## Lu2Hf3O9 [Cm]
PBE results
enthalpy of formation: -3.44 eV atom⁻¹

## Lu2Tc2O7 pyrochlore
r²SCAN results
density: 8.43 g/cc
energy above the convex hull of competing phases: -30 meV atom⁻¹
atomization energy per atom: 6.44 eV atom⁻¹

## BiGaIrO6 [P312, trigonal]
r²SCAN results
density: 8.38 g/cc
atomization energy per atom: 4.50 eV atom⁻¹

## Lu2Ag2OSe3 [P21, monoclinic]
r2SCAN+D4 results
density: 8.12 g/cc

## Sr2BiTe2 [Pmn21, orthorhombic]
r2SCAN+rVV10 results
average volume per atom: 36.8 Å^3/atom

## CsNb2Cl5 [I4mm, tetragonal]
r2SCAN+rVV10 results
theoretical energy band gap: 0.00 eV

## TmAu3 [Pmma, orthorhombic]
PBE results
remark: 4f moments left out
magnetic moment per atom: 0.00 μB per atom

## TiPdSi [P-62m]
r²SCAN results
enthalpy of formation: -0.83 eV atom⁻¹

## CoPd2 [Immm, orthorhombic]
r²SCAN results
density: 10.85 g/cc
energy above the convex hull of competing phases: 32 meV atom⁻¹
atomization energy per atom: 4.30 eV atom⁻¹
DOS at the Fermi level: 0.61 per eV per atom

## NaCo(CO3)2 [R-3], no spin
r²SCAN results
average volume per atom: 9.6 Å^3/atom

## NiMnI2 [R3m]
HSE06 results
theoretical energy band gap: 2.03 eV

## Mg2Ni6B [Fm-3m, cubic]
PBE results
enthalpy of formation: -0.27 eV atom⁻¹

## Li3(CN2)(N3) [Cm, monoclinic]
r²SCAN results
average volume per atom: 11.7 Å^3/atom

## CsAlSeI2 [Immm, orthorhombic]
r²SCAN results
ε_∞ (r2SCAN): 3.47

## hexagonal Ag2O [P-3m1, trigonal], NSP calculation
r²SCAN results
average volume per atom: 14.2 Å^3/atom
experimental value: Ag2O (Pn-3m): volume 17.50 Å³/atom (diffraction)

## NaNiBO3 [P213]
r2SCAN+U results
density: 3.48 g/cc
energy above the convex hull of competing phases: 66 meV atom⁻¹